Calculated properties

DFT-PBE run on Al1 In1 N2 in I-42d, no. 122 finished: formation energy from the elements = -0.59 eV/atom
SevenNet-l3i5+D3(BJ) (machine-learned potential) run on lanthanum scandate (LaScO3) in P3m1, no. 156 finished: volume per atom = 13.8 Å3/atom [experiment: LaScO3 (Pnma): volume 13.31 Å³/atom (diffraction)]
MACE-MPA-0 (machine-learned potential) run on LiNbO3-type magnesium metasilicate finished: lowest zone-center optical phonon frequency (negative if imaginary) = 260.3 cm⁻¹
DFT-r2SCAN run on Cu1 F1 P1 Sn1 in P4/mmm, no. 123 finished: density of states within about 0.2 eV of the Fermi energy = 0.129 states/eV per atom
DFT (LDA) run on cubic perovskite PbMoO3, at p = 2 GPa finished: volume per atom = 12.2 Å3/atom
SevenNet-l3i5 (machine-learned potential) run on Ca2BiTaO6 in P21/c finished: lowest zone-center optical phonon frequency (negative if imaginary) = -71.66 cm⁻¹
DFT-PBEsol run on Hg2 Mn3 O8 in C2/m, no. 12 (remark: doubtful) finished: hole effective mass (harmonic mean over directions) = 4.699 m0
r2SCAN+D3(BJ) run on Pb2 Sn1 Sr1 in P4/mmm, no. 123, at p = 1.5 GPa (remark: doubtful) finished: density of states within about 0.2 eV of the Fermi energy = 0.357 states/eV per atom, average band velocity magnitude at E_F = 5.078 10⁵ m/s
PBE+D3(BJ) run on Ge1 S1 Se1 in P3m1, no. 156 (remark: doubtful) finished: C11 = 121.2 GPa
DFT-PBE run on cubic calcium hafnate finished: theoretical bandgap = 3.65 eV
DFT-PBEsol run on B2 PdZn in Pm-3m finished: density of states within about 0.2 eV of the Fermi energy = 0.421 states/eV per atom, average band velocity magnitude at E_F = 6.626 10⁵ m/s
r2SCAN+rVV10 run on Cd1 Mg1 O4 Sn2 in P4mm, no. 99 finished: m_e* = 0.40 m0
DFT-PBEsol run on Al2 As1 Ga1 Sb2 in Imm2, no. 44 finished: longitudinal sound velocity v_l (polycrystalline) = 4.703 km s⁻¹, transverse sound velocity v_t of the polycrystalline aggregate = 2.656 km s⁻¹, θ_D from the mean sound velocity = 293.5 K
DFT-PBEsol run on zinc metaphosphate (ZnP2O6) in Cc, no. 9, biaxially strained by -1% in the (001) plane finished: volume per atom = 13.2 Å3/atom [experiment: unstrained ZnP2O6 (Cc): volume 13.17 Å³/atom (293 K, diffraction)]
DFT-PBE run on Mo1 Ru6 W1 in P-6m2, no. 187, biaxially strained by -1.5% in the (11-20) plane finished: density of states within about 0.2 eV of the Fermi energy = 1.016 states/eV per atom, energy difference ΔE with respect to the unstrained lattice = 12.40 meV per atom, average in-plane stress (tensile positive) = -9.324 GPa
r2SCAN+rVV10 run on Br1 Mn1 P1 Zn1 in R3m, no. 160 finished: maximum spin magnetic moment on a single atom = 4.414 μB